First-principles data

Task: estimate the DFT-LDA result for HgZn (P4/mmm).
Answer: crystal density 12.27 g/cm3, mean distance to the closest neighbouring atom 2.780 Å, unit-cell edge length a 3.599 Å, lattice parameter c 2.780 Å and Hg-site bond length averaged over the 14 nearest neighbours 3.082 Å

Task: estimate the DFT (PBE) result for CuIn2O4 (Fd-3m).
Answer: crystal density 6.420 g/cm3, mean distance to the closest neighbouring atom 2.095 Å, unit-cell edge length a 9.041 Å and Cu-site bond length averaged over the 4 nearest neighbours 2.050 Å

Task: estimate the DFT (PBEsol) result for ε-HfH2.
Answer: crystal density 11.84 g/cm3, mean distance to the closest neighbouring atom 2.027 Å, unit-cell edge length a 3.460 Å, lattice parameter c 4.229 Å and Hf-site bond length averaged over the 8 nearest neighbours 2.027 Å
Experimentally, it has a density of 11.4 g/cm³ and a = 3.461, c = 4.395 Å (diffraction).

Q: What does DFT (PBE) give for SiO2 (P6_222, No. 180)?
A: The crystal density is 2.339 g/cm3, the mean distance to the closest neighbouring atom is 1.632 Å, the unit-cell edge length a is 5.131 Å, the lattice parameter c is 5.613 Å and the minimum pair distance r_min around Si sites is 1.632 Å.
Experimentally, it has a density of 2.53 g/cm³ (β-quartz) and a = 5.01, c = 5.47 Å (β-quartz, high-temperature phase).

Q: What does DFT (PBEsol) give for GaPO4 (I-4, No. 82)?
A: The crystal density is 3.025 g/cm3, the mean distance to the closest neighbouring atom is 1.589 Å, the unit-cell edge length a is 4.934 Å, the lattice parameter c is 7.428 Å and the Ga-site bond length averaged over the 4 nearest neighbours is 1.825 Å.
When GaPO4 (trigonal, P3121) is measured, the density is 3.567 g/cm³.

Task: estimate the DFT (PBE) result for In3GaP4 (P-43m) (-2% uniaxial strain along [110]).
Answer: crystal density 4.521 g/cm3, mean distance to the closest neighbouring atom 2.465 Å, min. P–1NN distance 2.405 Å, longest P–X distance (X = first-shell neighbor) 2.567 Å and mean transverse normal strain 0.511 %

Task: estimate the r2SCAN+rVV10 result for ScBN2 (P-3m1, No. 164).
Answer: crystal density 3.516 g/cm3, mean distance to the closest neighbouring atom 1.836 Å, unit-cell edge length a 2.931 Å, lattice parameter c 10.63 Å and Sc-site bond length averaged over the 3 nearest neighbours 1.916 Å

Q: What does DFT (PBEsol) give for AlInN2 (Cm, No. 8)?
A: The crystal density is 6.729 g/cm3, the mean distance to the closest neighbouring atom is 2.112 Å, the unit-cell edge length a is 16.12 Å, the b is 3.072 Å, the lattice parameter c is 5.380 Å and the lattice parameter β (conventional cell) is 109.3 deg.

Task: estimate the DFT (PBE) result for β-Ge3N4 (P6_3/m, No. 176) (relaxed from P63).
Answer: crystal density 5.108 g/cm3, mean distance to the closest neighbouring atom 1.853 Å, unit-cell edge length a 8.128 Å, lattice parameter c 3.113 Å and minimum pair distance r_min around Ge sites 1.852 Å
As measured, it has a = 8.032 Å (powder diffraction). As measured, Ge3N4 (phase not stated) has a density of 5.2 g/cm³.

Task: estimate the DFT (PBE) result for ZrSbS2 (Pmm2, No. 25).
Answer: crystal density 5.089 g/cm3, mean distance to the closest neighbouring atom 2.690 Å, unit-cell edge length a 3.298 Å and b 3.457 Å

Task: estimate the r2SCAN meta-GGA result for NbAs (I4_1md, No. 109).
Answer: crystal density 7.923 g/cm3, mean distance to the closest neighbouring atom 2.625 Å, unit-cell edge length a 3.456 Å, lattice parameter c 11.78 Å and As-site bond length averaged over the 6 nearest neighbours 2.627 Å
Experimentally, it has a density of 7.93 g/cm³ (tetragonal) and a = 3.452, c = 11.68 Å (NbAs type).

Q: What does DFT (PBEsol) give for Sn3ZrPtS7 (I4mm, No. 107)?
A: The crystal density is 5.255 g/cm3, the mean distance to the closest neighbouring atom is 2.450 Å, the unit-cell edge length a is 4.606 Å, the lattice parameter c is 25.82 Å and the average first-shell bond length around the Sn site is 2.943 Å.

Task: estimate the DFT (PBEsol) result for β-tin Ge (I41/amd).
Answer: crystal density 6.570 g/cm3, mean distance to the closest neighbouring atom 2.654 Å, unit-cell edge length a 5.119 Å, lattice parameter c 2.802 Å and Ge-site bond length averaged over the 6 nearest neighbours 2.703 Å
Experiment gives Ge (diamond, Fd-3m) a density of 5.3267 g/cm³ (300 K).

Q: What does DFT (PBEsol) give for PtSi (P6_3mc, No. 186)?
A: The crystal density is 9.848 g/cm3, the mean distance to the closest neighbouring atom is 2.322 Å, the unit-cell edge length a is 3.524 Å, the lattice parameter c is 6.998 Å and the minimum pair distance r_min around Pt sites is 2.322 Å.
In the lab, PtSi (MnP type, Pnma) shows a density of 12.4 g/cm³.

Q: What does DFT-LDA give for MgBi2SnO6 (R3)?
A: The crystal density is 8.504 g/cm3, the mean distance to the closest neighbouring atom is 2.088 Å, the unit-cell edge length a is 5.638 Å, the lattice parameter c is 13.98 Å and the Sn-site bond length averaged over the 6 nearest neighbours is 2.065 Å.

Q: What does DFT (PBEsol) give for Ni3Si (Pm-3m, No. 221)?
A: The crystal density is 8.142 g/cm3, the mean distance to the closest neighbouring atom is 2.451 Å, the unit-cell edge length a is 3.466 Å and the Si-site bond length averaged over the 12 nearest neighbours is 2.451 Å.
Experimentally, it has a density of 7.87 g/cm³ (cubic, calculated from X-ray lattice constants) and a = 3.505 Å (β1, L1_2, phase stable below 1040 C).

Task: estimate the DFT (PBE) result for B2 AgMg (Pm-3m, No. 221).
Answer: crystal density 5.926 g/cm3, mean distance to the closest neighbouring atom 2.887 Å, unit-cell edge length a 3.333 Å and Mg-site bond length averaged over the 8 nearest neighbours 2.887 Å
Measurements on it find a density of 6.013 g/cm³ (beta', single crystal, 350 K) and a = 3.31 Å (CsCl type, 298 K).

Task: estimate the r2SCAN meta-GGA result for Ba2TiVO6 (P4/mmm, No. 123).
Answer: crystal density 6.239 g/cm3, mean distance to the closest neighbouring atom 2.141 Å, unit-cell edge length a 3.957 Å, lattice parameter c 7.980 Å and Ba-site bond length averaged over the 12 nearest neighbours 2.806 Å

Q: What does DFT (PBEsol) give for CdZnS2 (R3m, No. 160)?
A: The crystal density is 4.580 g/cm3, the mean distance to the closest neighbouring atom is 2.371 Å, the unit-cell edge length a is 3.941 Å, the lattice parameter c is 19.56 Å and the minimum pair distance r_min around Cd sites is 2.485 Å.

Task: estimate the rev-vdW-DF2 result for MoSbBr (P-6m2, No. 187).
Answer: crystal density 7.337 g/cm3, mean distance to the closest neighbouring atom 2.730 Å, unit-cell edge length a 3.269 Å, lattice parameter c 14.56 Å and Mo-site bond length averaged over the 6 nearest neighbours 2.730 Å

Q: What does DFT (PBEsol) give for In3Li5O4 (Pm, No. 6)?
A: The crystal density is 4.285 g/cm3, the mean distance to the closest neighbouring atom is 1.910 Å, the unit-cell edge length a is 5.052 Å, the b is 6.134 Å, the lattice parameter c is 6.042 Å and the lattice parameter β (conventional cell) is 113.5 deg.

Q: What does DFT (PBE) give for Li2HCl (P4/mbm, No. 127)?
A: The crystal density is 1.495 g/cm3, the mean distance to the closest neighbouring atom is 2.201 Å, the unit-cell edge length a is 6.073 Å, the lattice parameter c is 3.032 Å and the Li-site bond length averaged over the 2 nearest neighbours is 2.018 Å.

Task: estimate the DFT (PBE) result for Hf3TiO8 (P4/mmm, No. 123).
Answer: crystal density 9.236 g/cm3, mean distance to the closest neighbouring atom 2.174 Å, unit-cell edge length a 3.563 Å, lattice parameter c 10.07 Å and Ti-site bond length averaged over the 8 nearest neighbours 2.150 Å

Q: What does DFT (PBEsol) give for LiCaP (P-62m, No. 189)?
A: The crystal density is 2.293 g/cm3, the mean distance to the closest neighbouring atom is 2.735 Å, the unit-cell edge length a is 6.903 Å, the lattice parameter c is 4.106 Å and the Ca-site bond length averaged over the 15 nearest neighbours is 3.210 Å.

Task: estimate the r2SCAN+D3(BJ) result for InB5N5P (P3m1, No. 156).
Answer: crystal density 3.807 g/cm3, mean distance to the closest neighbouring atom 1.649 Å, unit-cell edge length a 2.639 Å, lattice parameter c 19.51 Å and In-site bond length averaged over the 3 nearest neighbours 2.216 Å

Q: What does r2SCAN meta-GGA give for VTaNb2N4 (P-6m2, No. 187) (P-6m2 atomic arrangement with 18% mixed pairs)?
A: The crystal density is 9.528 g/cm3 and the mean distance to the closest neighbouring atom is 2.178 Å.

Q: What does DFT (PBEsol) give for SrCaRuTaO6 (F-43m, No. 216)?
A: The crystal density is 6.840 g/cm3, the mean distance to the closest neighbouring atom is 2.131 Å, the unit-cell edge length a is 7.890 Å and the Ru-site bond length averaged over the 6 nearest neighbours is 1.980 Å.

Task: estimate the DFT (PBEsol) result for Na5FBr4 (I4/mmm, No. 139).
Answer: crystal density 2.952 g/cm3, mean distance to the closest neighbouring atom 2.646 Å, unit-cell edge length a 9.462 Å, lattice parameter c 5.699 Å and average first-shell bond length around the Na site 2.824 Å

Q: What does DFT (PBE) give for Sn4C3Ge (P-43m)?
A: The crystal density is 6.269 g/cm3, the mean distance to the closest neighbouring atom is 2.300 Å, the unit-cell edge length a is 5.367 Å and the Sn-site bond length averaged over the 4 nearest neighbours is 2.328 Å.

Q: What does DFT (PBEsol) give for Zr3Si5C4Ge4 (Pm, No. 6)?
A: The crystal density is 5.255 g/cm3, the mean distance to the closest neighbouring atom is 2.123 Å, the unit-cell edge length a is 5.107 Å, the b is 3.165 Å, the lattice parameter c is 14.75 Å and the lattice parameter β (conventional cell) is 94.20 deg.

Task: estimate the DFT (PBEsol) result for NbVN2 (P-6m2, No. 187).
Answer: crystal density 7.466 g/cm3 and mean distance to the closest neighbouring atom 2.109 Å

Task: estimate the DFT (PBE) result for SrHfSb6 (Cm, No. 8).
Answer: crystal density 7.112 g/cm3, mean distance to the closest neighbouring atom 2.981 Å, unit-cell edge length a 9.450 Å, b 8.565 Å, lattice parameter c 6.010 Å and lattice parameter β (conventional cell) 106.9 deg